First-principles data

| compound | space group | case | expt. | functional | remark | result |
|---|---|---|---|---|---|---|
| Br1 Hf1 I5 Rb2 | #107 | - | - | r²SCAN+SOC | - | calculated minimum direct band gap 2.178 eV |
| paratellurite (TeO<sub>2</sub>) | - | +2.4% [100] uniaxial strain, lateral dimensions fixed | unstrained TeO2 (alpha-TeO2 (paratellurite), P41212): smallest direct gap 3.79 eV (powder, diffuse reflectance spectroscopy) | PBEsol | - | calculated minimum direct band gap 2.923 eV |
| LiIrO<sub>2</sub> (lithium iridium oxide) | #164 | - | - | TPSSh | - | calculated minimum direct band gap 2.813 eV |
| BaB2SnO6 | R-3 | - | - | HSE06 | - | calculated minimum direct band gap 6.025 eV |
| CsRb<sub>5</sub>Au<sub>2</sub>Br<sub>4</sub> (cesium rubidium gold bromide) | #12 | - | - | r2SCAN | - | calculated minimum direct band gap 3.529 eV |
| SrInAgSe<sub>3</sub> (strontium indium silver selenide) | #63 | cell parameters taken from SrYAgSe<sub>3</sub> | - | HSE06 | - | calculated minimum direct band gap 0.741 eV |
| Hf2 O8 Si1 Sn1 | #12 | - | - | PBEsol | - | calculated minimum direct band gap 1.955 eV |
| Al4 As1 In1 P4 | #160 | -1% axial strain in the [1-100] direction | - | DD-RSH-CAM+SOC | - | calculated minimum direct band gap 2.821 eV |
| Ge3 Si3 Sn2 | #6 | +2% axial strain in the [001] direction | - | HSE06 | - | calculated minimum direct band gap 0.394 eV |
| Mg2 S3 Te3 Zn4 | #156 | - | - | HSE06 | - | calculated minimum direct band gap 1.394 eV |
| Al2Se5 | I4/m | - | - | LDA | - | calculated minimum direct band gap 1.740 eV |
| Mg<sub>3</sub>Zn<sub>2</sub>S<sub>5</sub> (magnesium zinc sulfide) | #12 | - | - | r²SCANh | - | calculated minimum direct band gap 2.539 eV |
| YScAl2N4 | C2/m | -1.2% biaxial strain in the (010) plane | - | HSE12s | - | calculated minimum direct band gap 2.964 eV |
| Ge1 O2 Sn1 | #99 | - | - | HSE12 | - | calculated minimum direct band gap 3.033 eV |
| CuRhS<sub>2</sub> (copper rhodium sulfide) | #166 | - | - | r²SCAN+D3(BJ)-ATM+SOC | - | calculated minimum direct band gap 1.222 eV |
| SnS<sub>2</sub> (tin sulfide) | #166 | cell parameters taken from ZrS<sub>2</sub> | unstrained SnS2 (CdI2 type, P-3m1): smallest direct gap 2.88 eV (single crystal, forbidden direct transitions, optical absorption) | TASK | - | calculated minimum direct band gap 2.079 eV |
| Cd1 Cu2 Ge1 S2 Se2 | #42 | -2.4% (001) biaxial strain | - | HSE06 | - | calculated minimum direct band gap 1.305 eV; E<sub>strain</sub> 6.566 meV/atom; average in-plane normal stress (+ tensile, − compressive) -2.056 GPa |
| Mg<sub>6</sub>TiO<sub>8</sub> (magnesium titanium oxide) | #225 | - | - | HSE06 | - | calculated minimum direct band gap 5.500 eV |
| m-LaNbO<sub>4</sub> | - | -1.2% (001) biaxial strain | unstrained LaNbO4 (monoclinic fergusonite, C2/c): band gap 4.35 eV (powder, UV-vis diffuse reflectance) | PBEsol | - | calculated minimum direct band gap 3.736 eV |
| SrThBr<sub>6</sub> (strontium thorium bromide) | #148 | +1% (0001) biaxial strain | - | B1WC | - | calculated minimum direct band gap 5.508 eV |
| Hf1 S3 Se1 Ti1 | #156 | - | - | HSE06 | - | calculated minimum direct band gap 0.898 eV; hole eff. mass (directional harmonic avg.) 0.212 m₀ |
| BaAg2SiS4 | I222 | - | BaAg2SiS4 (I-42m): smallest direct gap 2.7 eV (powder, diffuse reflectance) | MVS | - | calculated minimum direct band gap 1.853 eV |
| CaGeF6 | Fm-3m | at 4 GPa | - | LDA | - | calculated minimum direct band gap 6.664 eV |
| YAgS<sub>2</sub> (yttrium silver sulfide) | #164 | cell parameters taken from YAgSe<sub>2</sub> | - | r2SCAN | - | calculated minimum direct band gap 2.450 eV |
| BaCdS<sub>2</sub> (barium cadmium sulfide) | #166 | - | - | PBEsol | - | calculated minimum direct band gap 2.579 eV |
| Ga3 In1 Se1 Te3 | #156 | -1.5% (0001) biaxial strain | - | rVV10 | - | calculated minimum direct band gap 0.333 eV |
| Ba<sub>3</sub>As<sub>2</sub> (barium arsenide) | #164 | - | - | v2-sregTM | - | calculated minimum direct band gap 0.594 eV |
| SrPb2S3 | P-3m1 | on the lattice of SrPb2Se3 | - | PBE0-1/3 | - | calculated minimum direct band gap 2.873 eV |
| Br4 Cl1 I1 Ti2 | #6 | cell parameters taken from Zr<sub>2</sub>IClBr<sub>4</sub> | - | LDA | doubtful: the gap is so narrow that the bands may be crossed or inverted | calculated minimum direct band gap 0.135 eV |
| Ga1 Li1 S1 Se1 | #24 | - | - | DD-r²SCANH | - | calculated minimum direct band gap 4.358 eV |
| Cd4 S1 Se2 Te1 | #160 | -1% (10-10) biaxial strain | - | HSE06 | - | calculated minimum direct band gap 0.815 eV; E<sub>strain</sub> 1.355 meV/atom; average in-plane normal stress (+ tensile, − compressive) -0.735 GPa |
| Co4 P4 S3 Se1 | #146 | -1.2% (10-10) biaxial strain | - | GW (G0W0 from r²SCAN) | - | calculated minimum direct band gap 1.989 eV |